First-principles data

Within PET-OMat-S (machine-learned potential), cubic BaSnO3 [Pm-3m, cubic] (keeping the BaFeO3 lattice) is found to have a Hill shear modulus of 120.1 GPa, an E_Hill of 306.7 GPa, an elastic constant C11 of 413.1 GPa, an elastic constant C12 of 137.3 GPa, an elastic constant C44 of 109.5 GPa and an isotropic Poisson ratio (VRH) of 0.277. In the lab, unstrained BaSnO3 (Pm-3m) shows a shear modulus of 99.9 GPa (polycrystal, 95% dense, ultrasonic pulse-echo) and a Young's modulus of 244 GPa (ceramic, 298 K, 95% dense). In the lab, unstrained BaSnO3 (cubic, Pm-3m) shows a Poisson's ratio of 0.22 (ceramic).
Within MACE-MPA-0 (machine-learned potential), rhombohedral Mg6CdO7 [R-3m, rhombohedral] is found to have a Hill shear modulus of 93.82 GPa, an E_Hill of 231.9 GPa, an elastic constant C11 of 284.1 GPa, an elastic constant C12 of 81.08 GPa, an elastic constant C13 of 71.48 GPa and an elastic constant C33 of 301.6 GPa.
cubic MgZnSc4O8 [F-43m, cubic] was studied in SevenNet-l3i5 (machine-learned potential), where its Hill shear modulus equals 67.78 GPa, its E_Hill equals 175.3 GPa, its elastic constant C11 equals 209.7 GPa, its elastic constant C12 equals 106.6 GPa, its elastic constant C44 equals 81.41 GPa and its isotropic Poisson ratio (VRH) equals 0.293.
Within PET-OMat-S (machine-learned potential), hexagonal Nb2CrN3 [P-6m2, hexagonal] is found to have a Hill shear modulus of 157.3 GPa, an E_Hill of 395.6 GPa, an elastic constant C11 of 490.9 GPa, an elastic constant C12 of 139.2 GPa, an elastic constant C13 of 129.4 GPa and an elastic constant C33 of 690.1 GPa.
trigonal BaGa2Si2O8 [P-3, trigonal] was studied in SevenNet-l3i5 (machine-learned potential), where its Hill shear modulus equals 31.37 GPa, its E_Hill equals 83.12 GPa, its elastic constant C11 equals 140.2 GPa, its elastic constant C12 equals 66.66 GPa, its elastic constant C13 equals 49.70 GPa and its elastic constant C33 equals 109.4 GPa.
cubic KBiO3 [Pm-3m, cubic] (keeping the KNbO3 lattice) was studied in MACE-MPA-0 (machine-learned potential), where its Hill shear modulus equals 89.42 GPa, its E_Hill equals 233.9 GPa, its elastic constant C11 equals 415.7 GPa, its elastic constant C12 equals 96.82 GPa, its elastic constant C44 equals 59.48 GPa and its isotropic Poisson ratio (VRH) equals 0.308.
Within DFT-LDA, trigonal Al3NPAs [P3m1, trigonal] is found to have a Hill shear modulus of 42.18 GPa, an E_Hill of 110.5 GPa, an elastic constant C11 of 146.3 GPa, an elastic constant C12 of 70.35 GPa, an elastic constant C13 of 56.54 GPa and an elastic constant C33 of 216.1 GPa.
Within DFT (PBE), cubic Laves phase Au2Pb is found to have a Hill shear modulus of 21.54 GPa, an E_Hill of 59.67 GPa, an elastic constant C11 of 112.3 GPa, an elastic constant C12 of 73.82 GPa, an elastic constant C44 of 23.24 GPa and an isotropic Poisson ratio (VRH) of 0.385.
Ba2RuTaO6 [Fm-3m] was studied in SevenNet-0 (machine-learned potential), where its Hill shear modulus equals 59.61 GPa, its E_Hill equals 157.8 GPa, its isotropic Poisson ratio (VRH) equals 0.323, its longitudinal wave velocity of the polycrystalline aggregate equals 5.397 km s⁻¹, its transverse wave speed cT in a polycrystalline solid equals 2.758 km s⁻¹ and its Debye temperature from elastic constants equals 383.3 K.
tetragonal CaMnBi2 [I-4m2, tetragonal] was studied in PET-OMat-S (machine-learned potential), where its Hill shear modulus equals 17.66 GPa, its E_Hill equals 46.19 GPa, its elastic constant C11 equals 71.38 GPa, its elastic constant C12 equals 34.19 GPa, its elastic constant C13 equals 25.15 GPa and its elastic constant C33 equals 54.38 GPa.
Within MACE-MPA-0 (machine-learned potential), trigonal Cu2ZnSiO4 [P-3m1, trigonal] is found to have a Hill shear modulus of 47.89 GPa, an E_Hill of 128.4 GPa, an elastic constant C11 of 188.6 GPa, an elastic constant C12 of 76.64 GPa, an elastic constant C13 of 109.1 GPa and an elastic constant C33 of 280.0 GPa.
C15 CaAl2 [Fd-3m] was studied in PET-OMAD-S (machine-learned potential), where its Hill shear modulus equals 36.46 GPa, its E_Hill equals 89.39 GPa, its elastic constant C11 equals 103.8 GPa, its elastic constant C12 equals 29.62 GPa, its elastic constant C44 equals 36.07 GPa and its isotropic Poisson ratio (VRH) equals 0.226. In the lab, it shows a Young's modulus of 85.5 GPa (nanoindentation) and a C11 of 97 GPa.
Within PET-MAD-S 1.6 (machine-learned potential), Zr2Nb3N5 [R-3m] is found to have a Hill shear modulus of 94.81 GPa, an E_Hill of 250.4 GPa, an elastic constant C11 of 354.0 GPa, an elastic constant C12 of 145.2 GPa, an elastic constant C13 of 195.9 GPa and an elastic constant C33 of 310.3 GPa.
Within Stillinger-Weber (force field), Hg4STe3 [Pmm2] is found to have a Hill shear modulus of 15.09 GPa, an E_Hill of 40.92 GPa, an isotropic Poisson ratio (VRH) of 0.356, a longitudinal wave velocity of the polycrystalline aggregate of 2.889 km s⁻¹, a transverse wave speed cT in a polycrystalline solid of 1.366 km s⁻¹ and a Debye temperature from elastic constants of 145.3 K.
tetragonal Mg5Se4Te [I-4m2, tetragonal] was studied in PET-MAD-S 1.6 (machine-learned potential), where its Hill shear modulus equals 17.16 GPa, its E_Hill equals 45.64 GPa, its elastic constant C11 equals 72.79 GPa, its elastic constant C12 equals 24.10 GPa, its elastic constant C13 equals 38.29 GPa and its elastic constant C33 equals 56.12 GPa.
Within MACE-MPA-0 (machine-learned potential), monoclinic Mg2CdZnS4 [Pm, monoclinic] is found to have a Hill shear modulus of 19.96 GPa and an E_Hill of 53.56 GPa.
Within Stillinger-Weber (force field), cubic CdZn3Te4 [P-43m, cubic] is found to have a Hill shear modulus of 21.63 GPa, an E_Hill of 57.19 GPa, an elastic constant C11 of 76.47 GPa, an elastic constant C12 of 42.04 GPa, an elastic constant C44 of 25.21 GPa and an isotropic Poisson ratio (VRH) of 0.322.
Within GFN1-xTB (tight binding), trigonal SiGe7 [P3m1, trigonal] is found to have a Hill shear modulus of 33.46 GPa, an E_Hill of 86.59 GPa, an elastic constant C11 of 119.2 GPa, an elastic constant C12 of 51.56 GPa, an elastic constant C13 of 40.38 GPa and an elastic constant C33 of 126.9 GPa.
Within MACE-MPA-0 (machine-learned potential), Ru3Pt [Pm-3m] (on the lattice of Fe3Pt) is found to have a Hill shear modulus of 242.3 GPa, an E_Hill of 629.1 GPa, an elastic constant C11 of 746.2 GPa, an elastic constant C12 of 406.3 GPa, an elastic constant C44 of 307.3 GPa and an isotropic Poisson ratio (VRH) of 0.298.
Within DFT (PBEsol), trigonal Ga3NP2 [P3m1, trigonal] is found to have a Hill shear modulus of 52.43 GPa, an E_Hill of 133.7 GPa, an elastic constant C11 of 166.5 GPa, an elastic constant C12 of 65.72 GPa, an elastic constant C13 of 53.20 GPa and an elastic constant C33 of 215.8 GPa.
cubic Mo2MnSi [Fm-3m, cubic] was studied in MACE-MPA-0 (machine-learned potential) (remark: not the ground state), where its Hill shear modulus equals 43.58 GPa, its E_Hill equals 122.5 GPa, its elastic constant C11 equals 242.1 GPa, its elastic constant C12 equals 201.4 GPa, its elastic constant C44 equals 72.05 GPa and its isotropic Poisson ratio (VRH) equals 0.405.
Cr3Si-type Mo3Si was studied in r2SCAN meta-GGA, where its Hill shear modulus equals 140.9 GPa, its E_Hill equals 359.1 GPa, its elastic constant C11 equals 497.5 GPa, its elastic constant C12 equals 148.5 GPa, its elastic constant C44 equals 122.1 GPa and its isotropic Poisson ratio (VRH) equals 0.274. Experimentally, Mo3Si (Pm-3n) has a Young's modulus of 294.2 GPa (293 K), a C11 of 505 GPa (single crystal, nanoindentation) and a C44 of 130 GPa (single crystal, nanoindentation).
Within MACE-MPA-0 (machine-learned potential), CdZn2STe2 [Cm] is found to have a Hill shear modulus of 19.53 GPa, an E_Hill of 51.14 GPa, an isotropic Poisson ratio (VRH) of 0.309, a longitudinal wave velocity of the polycrystalline aggregate of 3.692 km s⁻¹, a transverse wave speed cT in a polycrystalline solid of 1.939 km s⁻¹ and a Debye temperature from elastic constants of 212.0 K.
Within MACE-MPA-0 (machine-learned potential), cubic Ir2Sb [Fm-3m, cubic] is found to have a Hill shear modulus of 55.16 GPa, an E_Hill of 150.2 GPa, an elastic constant C11 of 238.6 GPa, an elastic constant C12 of 152.0 GPa, an elastic constant C44 of 64.83 GPa and an isotropic Poisson ratio (VRH) of 0.362.